First-principles data

formula & space group & case & theory & remark & result & experimental value \\
\hline
epsilon-iron monosilicide & - & - & MS-B86bl & - & calculated smallest direct gap 0.436 eV & smallest direct gap 0.07 eV (cubic FeSi (B20), single crystal, 7 K, spectroscopic ellipsometry) \\
Sc2InGaN4 & R3m & - & DFT-r2SCAN & - & volume 11 Å³ per atom & - \\
ZnCuP & P-62m & - & DFT-PBEsol & - & calculated band gap 0.0 eV & - \\
NaO$_{2}$Cl & C2/c & +1% uniaxial strain parallel to [001] & DFT-PBEsol & without LO-TO splitting & highest zone-center phonon 834 cm⁻¹ & - \\
RhSb & P63/mmc & - & r²SCAN+SOC & - & density of states within about 0.2 eV of the Fermi level 0.455 states/eV per atom; mean Fermi velocity 7.532 10⁵ m/s & - \\
Mg$_{2}$BiN$_{3}$ & Cmc2$_{1}$ & - & DFT-PBEsol & doubtful & static dielectric constant 13 & - \\
TiVTaS6 & P3m1 & - & rVV10+SOC & - & magnetic moment 0.1 μB per atom & - \\
Pt6CdAg3 & Pm & +0.75% biaxial strain in the (010) plane & DFT (LDA) & - & density of states within about 0.2 eV of the Fermi level 0.652 states/eV per atom & - \\
zinc-blende cadmium selenide & F$\bar{4}$3m & +3% uniaxial strain parallel to [110] & DFT-HSE06 & - & calculated band gap 1.4 eV & unstrained CdSe (sphalerite, F-43m): band gap 1.7 eV (300 K, direct) \\
L10 MnPd & P4/mmm & +1% uniaxial strain parallel to [001] & PET-OMat-S (machine-learned potential) & doubtful: it relaxed to a cell whose proportions differ from the given one's by over 8% & highest zone-centre vibration of the computed cell 208.3 cm⁻¹; energy relative to the unstrained cell 0.193 meV/atom; uniaxial stress, positive in tension 0.227 GPa & - \\
niobium iron antimonide & F$\bar{4}$3m & (001) in-plane biaxial strain of -1% & DFT-r2SCAN & - & calculated band gap 0.7 eV & unstrained NbFeSb (F-43m): band gap 0.51 eV (at an unstated temperature, from high-temperature transport measurements) \\
ordered Sn$_{0.75}$Ge$_{0.25}$O$_{2}$ & P$\bar{4}$m2 & 2.5 GPa & DFT-HSE06 & - & lattice constant a 3.906 Å; lattice constant c 9.893 Å; density 6.126 g/cm³; mean distance to the nearest neighbour 1.967 Å & - \\
Ca$_{4}$GeS$_{5}$ & I4 & - & PET-OMAD-S (machine-learned potential) & - & lowest optical phonon at the zone centre (negative if imaginary) 81.59 cm⁻¹; mean lattice thermal conductivity at 300 K 3.497 W/(m K); lattice thermal conductivity across the c axis at 300 K 3.385 W/(m K); lattice thermal conductivity along the c axis at 300 K 3.721 W/(m K); mean lattice thermal conductivity at 300 K with a single isotope of each element 3.525 W/(m K) & - \\
CuSc$_{2}$InN & P4/mmm & - & DFT-PBEsol & - & longitudinal speed of sound in a polycrystal 5.909 km/s; transverse speed of sound in a polycrystal 3.384 km/s; elastic Debye temperature 447.7 K & - \\
Ga$_{3}$AlNAs$_{3}$ & Pm & (001) in-plane biaxial strain of +1% & optB86b-vdW & - & energy relative to the unstrained cell 1.933 meV/atom; mean in-plane stress, positive in tension 1.645 GPa & - \\
double perovskite Ba$_{2}$YSbO$_{6}$ & - & - & HISS+SOC & - & calculated band gap 7.1 eV & - \\
LuInSe2 & R3m & -1% biaxial strain in the (0001) plane & PET-MAD-S 1.6 (machine-learned potential) & without LO-TO splitting & highest zone-center phonon 167 cm⁻¹ & - \\
Lu$_{3}$InS$_{6}$ & R3 & - & DFT-HSE06 & - & calculated smallest direct gap 3.136 eV & - \\
Ge$_{5}$Si & P3m1 & - & DFT-HSE06 & - & calculated band gap 1.0 eV & - \\
BaMgAsH & P4/nmm & - & DFT-HSE06 & - & bulk modulus 38 GPa & - \\
MgGeZn$_{2}$O$_{4}$ & Pmm2 & constrained to the MgSnZn$_{2}$O$_{4}$ lattice & DFT (LDA) & - & calculated smallest direct gap 2.124 eV & - \\
ordered In$_{0.25}$Ga$_{0.25}$Al$_{0.5}$P & P$\bar{4}$2m & +2.4% uniaxial strain parallel to [001] & GFN1-xTB (tight binding) & without LO-TO splitting & highest zone-center phonon 364 cm⁻¹ & - \\
SiO2 & P6322 & - & PET-OMat-S (machine-learned potential) & - & volume 16 Å³ per atom & SiO2 (P3221): volume 12.56 Å³/atom (diffraction) \\
Ti$_{3}$Ir$_{2}$Pt & P4/mmm & (001) in-plane biaxial strain of +2.4% & DFT-r2SCAN & without LO-TO splitting & highest zone-center phonon 305 cm⁻¹ & - \\
Ta$_{2}$TiVSi$_{4}$ & Pmm2 & - & r²SCAN+SOC & - & density of states within about 0.2 eV of the Fermi level 0.426 states/eV per atom & - \\
Sr$_{4}$GeTeI$_{2}$ & P2/m & - & HISS & - & electron effective mass 0.37 electron masses & - \\
Co10SiGe & C2/m & - & PBEsol+SOC & - & magnetic moment 1.1 μB per atom & - \\
Sc2ZnIn & Fm-3m & - & HSEsol & - & volume 20 Å³ per atom & - \\
CaGa$_{2}$SiN$_{4}$ & I$\bar{4}$2m & 3 GPa & DFT-PBEsol & - & lowest optical phonon at the zone centre (negative if imaginary) 193.6 cm⁻¹; mean electronic relative permittivity 5.852; long-wavelength refractive index (mean over directions) 2.419; birefringence (extraordinary less ordinary index) -0.054 & - \\
Cd$_{5}$SnS$_{5}$Te & P3m1 & - & DFT-HSE06 & - & volume 22 Å³ per atom & - \\
ordered CdS$_{0.5}$Te$_{0.5}$ & Pmn2$_{1}$ & 1.5 GPa & DFT-r2SCAN & - & lowest optical phonon at the zone centre (negative if imaginary) 30.39 cm⁻¹ & - \\
ZrS & Cmcm & - & MACE-MPA-0 (machine-learned potential) & - & highest zone-centre vibration of the computed cell 332.3 cm⁻¹ & - \\